{"compound": "titanium tungsten oxide TiW2O8", "space_group": "C2/m, No. 12", "system": "constrained to the ZrW2O8 lattice", "method": "HSE", "calculated minimum direct band gap [eV]": 3.684}
{"compound": "thallium magnesium yttrium chloride TlMgYCl6", "space_group": "P312, No. 149", "method": "r²SCAN+SOC", "calculated minimum direct band gap [eV]": 4.572}
{"compound": "TiSeTe", "space_group": "C2/m, No. 12", "method": "HSE", "remark": "doubtful: it includes the strain energy of another functional's geometry", "heat of formation [eV atom⁻¹]": -1.06}
{"compound": "intermetallic Sc4HfTiIn6", "space_group": "I4/mmm, No. 139", "system": "+2.25% biaxial strain in (001), no Poisson relaxation", "method": "r²SCAN", "remark": "without LO-TO splitting", "top zone-centre optical mode [cm-1]": 227}
{"compound": "hcp Co", "space_group": "P63/mmc", "method": "HSE", "remark": "doubtful: it relaxed to a cell whose proportions differ from the given one's by over 8%", "volume per atom [Å3/atom]": 12.0, "experiment": "volume = 11.07 Å³/atom (diffraction)"}
{"compound": "WTaSi2As2", "space_group": "P4mm, No. 99", "method": "r²SCAN", "near-Fermi-level density of states (DOS, window half-width ≈ 0.2 eV) [states/eV per atom]": 0.254, "polarization-averaged intraband plasma energy [eV]": 3.398, "intraband plasma energy for polarisation parallel to the basal plane [eV]": 3.695, "ω_p ∥ c [eV]": 2.706, "product of resistivity and electron mean free path, averaged over directions [10⁻¹⁶ Ω m²]": 22.92, "ρλ perpendicular to the c-axis [10⁻¹⁶ Ω m²]": 19.38}
{"compound": "silver gold cobalt oxide Ag2AuCoO4", "space_group": "Pm, No. 6", "method": "DFT-LDA", "maximum local spin moment [μB]": 1.432}
{"compound": "cadmium platinum silicide CdPt2Si2", "space_group": "C2/m, No. 12", "method": "GGA-PBEsol", "remark": "without LO-TO splitting", "top zone-centre optical mode [cm-1]": 409}
{"compound": "NBT (NaBiTi2O6)", "space_group": "Imm2, No. 44", "system": "constrained to the NaBiHf2O6 lattice", "method": "DD-RSH-CAM+SOC", "calculated minimum direct band gap [eV]": 5.229, "experiment": "unstrained Bi0.5Na0.5TiO3 (rhombohedral perovskite, R3c): band gap = 3.07 eV (powder, UV-vis absorption)"}
{"compound": "MgCd2ZnS4", "space_group": "P-42m", "method": "DFT-LDA", "effective mass of electrons [m0]": 0.17}
{"compound": "hafnium tantalum niobium carbide HfTaNbC3", "space_group": "P3m1, No. 156", "system": "biaxially strained by +2.4% in the (11-20) plane", "method": "HSE", "calculated electronic band gap [eV]": 0.00}
{"compound": "Al4InBAs6", "space_group": "P3m1, No. 156", "method": "GGA-PBEsol", "elastic tensor component C44 [GPa]": 33.91, "ν_VRH": 0.283, "empirically estimated Vickers hardness [GPa]": 5.560, "longitudinal wave speed c_L in a polycrystal [km s⁻¹]": 5.344, "aggregate shear-wave velocity V_S [km s⁻¹]": 2.939, "Debye characteristic temperature from elastic data [K]": 347.1}
{"compound": "CS14", "space_group": "R-3m, No. 166", "system": "at a pressure of 1.5 GPa", "method": "rVV10", "lowest q = 0 optical phonon frequency ν_opt (minus sign if imaginary) [cm-1]": 37.33}
{"compound": "Ta2Se", "space_group": "P4/nmm", "system": "+2% biaxial strain in the (001) plane", "method": "SCAN+rVV10", "near-Fermi-level density of states (DOS, window half-width ≈ 0.2 eV) [states/eV per atom]": 0.527, "total energy per atom referenced to zero strain [meV per atom]": 15.48, "average in-plane normal stress (+ tensile, − compressive) [GPa]": 6.780}
{"compound": "Nb2Ta2CN", "space_group": "P3m1, No. 156", "system": "biaxially strained by +2% in the (0001) plane", "method": "optB86b-vdW", "volume per atom [Å3/atom]": 14.1}
{"compound": "Al3N2P", "space_group": "Imm2", "system": "+1.6% biaxial strain in the (001) plane", "method": "WC", "calculated electronic band gap [eV]": 0.00}